Calculated properties

Within HSE06, the (11$\bar{2}$0) facet of Mg$_4$S$_2$SeTe (P3m1) (8.4 Å thick film) is found to have a calculated electronic band gap of 3.36 eV. NbMn (Cmmm) was studied in PBE (remark: without LO-TO splitting), where its maximum zone-center phonon frequency (no LO-TO splitting) equals 267 1/cm. Within WC, In$_3$Al$_2$GaP$_2$As$_4$ (C2) is found to have an effective mass of electrons of 0.04 m₀. A neutral vacancy on the aluminum sublattice (VAl) in Zr$_4$Al$_2$CN (P$\bar{3}$m1) (32-atom supercell) was studied in PBEsol, where its density of states within about 0.4 eV of the Fermi energy equals 0.467 states/eV per atom. A neutral N vacancy in ZnGeNAs (P3m1) (36-atom cell) was studied in PBE, where its mean radial displacement of the defect's first coordination shell (positive outward) equals -0.474 Å and its maximum host-atom displacement equals 0.618 Å. A lithium-on-copper substitution (LiCu) in YCu$_2$Er (Fm$\bar{3}$m) (site fraction 1/16) was studied in SevenNet-0 (machine-learned potential), where its substitution energy equals 0.69 eV. Within optB88-vdW, a neutral Te vacancy (site 1 of 4) in WMo3Te8 (Imm2) (24-atom cell, from the pure elements) (remark: doubtful: it includes the strain energy of another functional's geometry) is found to have a formation enthalpy of 2.50 eV. A neutral vacancy on the iridium sublattice (VIr) (site 2 of 2) in TiIrO$_4$ (Pmmm) (24-atom supercell) was studied in LAK, where its density of states within about 0.4 eV of the Fermi energy equals 0.403 states/eV per atom. Within PBEsol, a film, in (11$\bar{2}$0) orientation, of SrLa (thickness ≈ 12 Å, Ba substituted for the outermost Sr) is found to have a density of states within about 0.2 eV of the Fermi energy of 2.066 states/eV per atom. Within PBEsol, C substituting for N in Cu4SnN4 (P-43m) (25% C) is found to have a density of states within about 0.4 eV of the Fermi energy of 0.611 states/eV per atom. Within PBEsol, a neutral Ca vacancy in K3Ca2SbO6 (Fddd) (24-atom cell) is found to have a total magnetization of the cell of 2 Bohr magnetons and a highest spin magnetic moment among all atomic sites of 0.252 Bohr magnetons. Within PBE+SOC, CsCl-type KI is found to have a calculated lowest direct bandgap of 3.320 eV. As measured, KI (rock salt, Fm-3m) has a band gap of 6.34 eV (mostly low-temperature values). The (010) facet of CuSe$_2$ (Pnnm) (12.2 Å thick film) was studied in r²SCAN, where its density of states within about 0.2 eV of the Fermi energy equals 0.499 states/eV per atom. A cobalt-on-manganese substitution (CoMn) in H$_2$MnO$_2$ (C2/m) (site fraction 1/6) was studied in rev-vdW-DF2, where its lattice parameter a equals 5.692 Å, its lattice parameter b equals 3.281 Å, its cell parameter along the c axis equals 4.601 Å, its average distance from the dopant site to its 6 nearest neighbors equals 2.134 Å and its ΔV/V (per-atom volumes) equals -2.113 %. MgCd3O4 (Amm2) was studied in PBEsol, where its calculated maximum bandgap in the neighbourhood of the Fermi energy equals 0.265 eV and its calculated electronic gap between occupied and empty levels equals 0.265 eV. Within LDA, FeCoNi$_2$ (P4mm) is found to have a net magnetic moment μ of 1.30 Bohr magnetons per atom. Within LDA, a 2D form of C (R$\bar{3}$m) (1L) (remark: doubtful) is found to have a work function φ of 4.58 eV. Experimentally, C (P63/mmc) has a work function of 4.8 eV (film, 7 layers, Kelvin probe force microscopy in ultra-high vacuum). The (010) facet of ordered Bi$_2$S$_{1.5}$Te$_{1.5}$ (Cm) (4.2 Å thick film) was studied in RPBE+D3 (remark: doubtful: it includes the strain energy of another functional's geometry), where its surface energy per unit area equals 0.34 J m-2. A neutral vacancy on the oxygen sublattice (VO) in SrSnMoO$_6$ (P312) (27-atom cell, chemical potentials of the pure elements) was studied in PBEsol, where its formation enthalpy equals 3.78 eV. Within rev-vdW-DF2, a zinc-on-chromium substitution (ZnCr) in InCrO$_2$Cl$_2$ (Pmm2) (site fraction 1/4) is found to have a substitution energy of 0.96 eV. Hg substituting for Au (4-fold site) in beta-AuSe (C2/m) (1 in 16) was studied in PBE+D3(BJ), where its lattice parameter a equals 7.620 Å, its lattice parameter b equals 3.780 Å, its cell parameter along the c axis equals 6.558 Å, its average distance from the dopant site to its 4 nearest neighbors equals 2.708 Å and its ΔV/V (per-atom volumes) equals -0.355 %. A lutetium-on-lanthanum substitution (LuLa) (site 2 of 2) in cubic La$_2$O$_3$ (Ia$\bar{3}$) (site fraction 1/16) was studied in r²SCAN+D3(BJ), where its substitution energy equals -0.12 eV. Within MACE-MPA-0 (machine-learned potential), the (100) facet of AgCuIn$_4$ (I422) (13.5 Å thick film) is found to have a surface energy per unit area of 0.49 J m-2. Within PBE, a neutral vacancy on the silicon sublattice (VSi) in ordered Sn$_{0.5}$Si$_{0.5}$O$_2$ (C222$_1$) (24-atom cell, chemical potentials of the pure elements) is found to have a formation enthalpy of 14.22 eV. Within PBE, TiHf$_2$NbO$_8$ (C2/m) is found to have a highest spin magnetic moment among all atomic sites of 0.536 Bohr magnetons. Within PBE0@PBE, a (10-10) film of GaN (about 8 Å thick, with In for the outermost Ga) is found to have a calculated electronic band gap of 1.93 eV. The (11$\bar{2}$0) facet of WC-type MoN (P$\bar{6}$m2) (8.6 Å thick film) was studied in PBE, where its mean nearest-neighbour distance equals 2.123 Å, its extent of the slab's atomic coordinates along the surface normal equals 7.058 Å and its minimum atomic pair distance r$_{min}$ equals 2.081 Å. A vanadium-on-tin substitution in ordered Sn$_{0.5}$Ge$_{0.5}$O$_2$ (P$\bar{4}$2$_1$m) (25% V substitution) was studied in HSE06 (remark: doubtful), where its calculated maximum bandgap in the neighbourhood of the Fermi energy equals 3.095 eV. Hf2TiNbN4 (Pmn21) was studied in r²SCAN+rVV10, where its density of states within about 0.4 eV of the Fermi energy equals 0.339 states/eV per atom. Within PBEsol, an oxygen-on-nitrogen substitution (ON) in Hf$_3$AlN (Cmcm) (site fraction 1/6) is found to have a density of states within about 0.4 eV of the Fermi energy of 0.487 states/eV per atom. Within vdW-DF-C09, the (10$\bar{1}$0) facet of BaTl$_2$ (P6$_3$/mmc) (9.1 Å thick film) is found to have a calculated electronic band gap of 0.00 eV. AuInTe$_2$ (R3m) was studied in PBEsol, where its lattice parameter a equals 4.542 Å and its cell parameter along the c axis equals 21.90 Å.